At the DFT-PBEsol level, tetragonal Pb$_2$Fe$_2$OS$_2$F$_2$ [I4/mmm, #139] (on the lattice of Ba2Fe2OS2F2) shows a lowest optical phonon frequency at Γ (imaginary shown as negative) of -70.27 cm⁻¹. According to DFT (LDA), WAu3 [P63/mmc] has a formation energy of 0.51 eV per atom. At the DFT (LDA) level, tetragonal RbMgAgTe$_2$ [I$\bar{4}$m2, #119] (+0.5% uniaxial strain along [001]) shows a volume of 29.2 Å^3/atom. According to DFT (r2SCAN), tetragonal Pt$_2$Cu$_5$Ni [I4/mmm, #139] (remark: without LO-TO splitting) has a maximum zone-center phonon frequency (no LO-TO splitting) of 256 cm⁻¹. According to DFT (r2SCAN), hexagonal Mg$_4$PtZnGe$_2$ [P$\bar{6}$m2, #187] has a volume of 18.4 Å^3/atom. According to PET-OMat-S (machine-learned potential), KInCl2 [R-3m] has a formation energy of -1.36 eV per atom. At the optB88-vdW level, Au4ZnGe2 [P4/mmm] (remark: doubtful: it includes the strain energy of another functional's geometry) shows a formation energy of 0.07 eV per atom. At the DFT (r2SCAN) level, Ti4Ni4In2BiSb [I-4] shows a volume of 17.5 Å^3/atom. At the PET-OMat-S (machine-learned potential) level, La2Ag3Zn [Cm] shows a bulk modulus B$_0$ of 53 GPa. According to r²SCAN+D3(BJ), trigonal Sc$_3$In$_2$GaN$_6$ [P3m1, #156] has a calculated E$_g$ of 1.62 eV. At the DFT-PBEsol level, zinc-blende ZnS (-3% biaxial strain in the (111) plane) shows a volume of 18.5 Å^3/atom. Measurements on unstrained ZnS (F-43m) find a volume of 19.84 Å³/atom (diffraction). According to DFT (LDA), trigonal HfTiS$_2$Se$_2$ [P3m1, #156] has a formation energy of -1.38 eV per atom. At the r²SCAN+rVV10 level, orthorhombic CoNiAgAl [Pmm2, #25] shows a calculated E$_g$ of 0.00 eV. According to PET-MAD-S 1.6 (machine-learned potential), hexagonal LiBa$_2$AgAs$_2$ [P$\bar{6}$m2, #187] has a volume of 27.5 Å^3/atom. According to r²SCAN+rVV10, tetragonal Fr$_2$MnI$_2$Cl$_4$ [I4/mmm, #139] (-1% biaxial strain in the (001) plane) has a volume of 32.4 Å^3/atom. At the DFT-PBEsol level, tetragonal HfRh$_2$Ga [I4/mmm, #139] shows a DOS near E$_F$ (about ±0.2 eV) of 0.259 states/eV per atom, a mean Fermi velocity ⟨v$_F$⟩ of 7.199 10⁵ m/s, a G$_H$ of 77.23 GPa, a Hill-averaged Young's modulus of 206.3 GPa, a single-crystal elastic constant C11 of 270.0 GPa and a single-crystal elastic constant C12 of 173.7 GPa.